## Sn₅GeSi₆P₁₂, free-standing 2D crystal
PBE+D3(BJ) results
remark: doubtful: it includes the strain energy of another functional's geometry
mixing energy relative to isostructural GeSiP₂ and SnSiP₂ sheets: 2.799 meV per atom

## ordered Bi₂S₀.₅Se₀.₅Te₂ (C2/m)
PBE+D3(BJ) results
average layer-to-layer distance: 9.872 Å

## PtNiGe (Pmmn), (100) surface, 7.0 Å film
DFT (PBEsol) results
WF: 4.9 eV

## Cu₂O (Pn3̄m)
r2SCAN meta-GGA results
lattice parameter along the a axis: 4.257 Å
measured: a = 4.27 Å (cubic, 300 K)

## ordered AlP₀.₅As₀.₅ (P4̄m2), neutral P monovacancy, 64-atom host supercell
HSE06 hybrid DFT results
net spin magnetization integrated over the cell: 1 μ_B

## ordered Si₀.₅Ge₀.₂₅Sn₀.₂₅ (P3m1), (112̄0) slab, H-passivated thin film, t = 8.2 Å
DFT (PBE) results
ionization potential (IP): 4.8 eV

## CaF₂ (P4₂/mnm)
HSE06@PBE results
calculated bandgap: 8.9 eV
measured: CaF2 (Fm-3m): band gap 12.0 eV

## Ni₂MnGa (I4/mmm), (100) slab, film 5.7 angstroms in thickness
DFT (PBE) results
WF: 4.4 eV

## α-SnO
PBE+D3(BJ) results
volume: 17 Å^3/atom
measured: volume 17.48 Å³/atom (diffraction)

## W₂MoSi₆ (C222), (001) slab, film 19.8 angstroms in thickness
DFT (PBEsol) results
surface energy per unit area: 2.3 J/m2

## B20 NiSi (P2₁3), (001) slab, film 11.3 angstroms in thickness
PW91 results
WF: 4.6 eV
measured: NiSi (Pnma): work function 4.82 eV

## ordered InP₀.₅Sb₀.₅ (R3m), (112̄0) slab, film 4.4 angstroms in thickness
revPBE+D3(BJ) results
remark: doubtful: it includes the strain energy of another functional's geometry
surface energy per unit area: 0.6 J/m2

## ordered AlSe₀.₇₅S₀.₂₅ (P3m1), Cd atom occupying an Al lattice site (site 2 of 4), doped at 1 in 16, biaxially strained by +3% in the (0001) plane
MACE-MPA-0+D3(BJ) (machine-learned potential) results
substitution energy E_sub: 0.9 eV

## Fe5B2Si (I4/mcm)
DFT-LDA results
lattice parameter along the a axis: 5.412 Å
lattice constant c: 9.888 Å
measured: a = 5.541, c = 10.339 Å (tetragonal Cr5B3 type, 20 K, powder XRD)

## SiGeC2 (P4/mmm)
DFT (PBEsol) results
remark: doubtful: it includes the strain energy of another functional's geometry
formation energy: 0.8 eV/atom

## InSb-I, (110) slab, film 18.2 angstroms in thickness
HSEsol results
ionization potential (IP): 4.9 eV
measured: ionisation energy 4.77 eV (single crystal, (110) face, photoelectric threshold)

## ordered Hf₀.₂₅Zr₀.₂₅Ti₀.₅O₂ (Cmm2), neutral Ti monovacancy (site 1 of 2), supercell size: 24 atoms, reference: pure elements
MACE-MPA-0 (machine-learned potential) results
defect formation enthalpy ΔHf: 14.4 eV

## NbPBr (P6̄m2), neutral antisite P on the Nb sublattice (next to 6 P), (0001) biaxial strain ε = -0.75%, 24-atom cell, relative to the pure elements
DFT-LDA results
remark: doubtful: it includes the strain energy of another functional's geometry
defect formation enthalpy ΔHf: 2.0 eV

## Cu₃Sn (P6₃/mmc), In atom occupying a Sn lattice site, site fraction 1/6
r2SCAN meta-GGA results
lattice parameter along the a axis: 5.512 Å
lattice constant c: 4.262 Å
average nearest-neighbor distance at the 12-coordinate dopant site: 2.743 Å
ΔV_atom/V_atom: -0.128 %

## Ti₂CGe MAX phase
LAK results
density of states N(E) averaged over approximately EF ± 0.4 eV: 0.384 states/eV per atom

## 1T-TiSe₂ (P3̄m1)
PBE+D3(BJ) results
density of states N(E) averaged over approximately EF ± 0.4 eV: 0.330 states/eV per atom

## Mo4AlCP2 (P-3m1), neutral Mo vacancy (next to 3 C), 32-atom cell, from the pure elements
PET-OMat-S (machine-learned potential) results
defect formation enthalpy ΔHf: 0.8 eV

## SnPb2HgSeTe3 (Pm)
SevenNet-0 (machine-learned potential) results
compression modulus: 22 GPa

## ScInSiGeO₇ (P1)
DFT-LDA results
reciprocal of the direction-averaged inverse hole effective mass: 2.076 m_0

## c-BAs, S atom occupying an As lattice site, site fraction 1/16
r2SCAN meta-GGA results
remark: doubtful: it includes the strain energy of another functional's geometry
substitution energy E_sub: 1.6 eV

## SrHfSb₂Te₂ (P4mm), In atom occupying a Sb lattice site, site fraction 1/8
DFT (PBE) results
calculated HOMO-LUMO gap: 0.000 eV

## Sr₂PbBaHF₇ (Pm)
DFT (PBEsol) results
formation energy: -3.1 eV/atom

## GaAlSiO₅ (Pc)
DFT (PBE) results
calculated bandgap: 3.8 eV

## CsCl-type RbI (Pm3̄m), (110) slab, film 18.5 angstroms in thickness
PBE+D4 results
calculated smallest valence-to-conduction band gap at the same k-point: 3.267 eV
measured: bulk RbI (rocksalt, Fm-3m): band gap 6.1 eV

## TiGeSi (Fdd2), (010) slab, film 8.6 angstroms in thickness
r2SCAN meta-GGA results
density of states N(E) averaged over approximately EF ± 0.2 eV: 0.646 states/eV per atom

## InN (F4̄3m), (110) slab, film 3.6 angstroms in thickness
DFT-LDA results
remark: doubtful: it includes the strain energy of another functional's geometry
surface energy per unit area: 1.2 J/m2

## SnPb3Se4 (Pm-3m), neutral Pb vacancy, 32-atom cell, from the pure elements
r2SCAN meta-GGA results
defect formation enthalpy ΔHf: 2.3 eV